GGA-PBEsol run on MgZnTe2 (P3m1) finished: volume = 30.6 Å³/atom
GGA-PBE run on hexagonal La2O3 (P-3m1), +1% biaxial strain in the (0001) plane finished: volume = 16.7 Å³/atom; vs experiment: unstrained La2O3 (Ia-3): volume = 18.62 Å³/atom (diffraction)
LCBOP (force field) run on cubic diamond (C), -1% biaxial strain in the (001) plane finished: energy relative to the unstrained cell = 4.166 meV/atom, mean in-plane stress, positive in tension = -11.90 GPa
SevenNet-l3i5 (machine-learned potential) run on monoclinic MgH2TeO5 (C2/c) finished: formation energy = -1.33 eV/atom